Calculated properties

Formula; Space group; System; Method; Result; expt.
Li3Ni3TeO8; R-3m; -; SevenNet-0 (machine-learned potential); volume 10.3 Å³ per atom; -
Ni2In3; P-3m1; at 16 gigapascals; PBEsol; volume 15.5 Å³ per atom; Ni2In3 (P-3m1) at ambient pressure: volume 17.65 Å³/atom (diffraction)
Pb3TaPO8; R3m; -; HSE06; computed smallest direct gap 4.064 eV; -
AlGaCdS4; -; two-dimensional crystal, constrained to the AlGaMgS4 lattice; PBE; density of states within about 0.2 eV of the Fermi level 0.254 states/eV per atom; -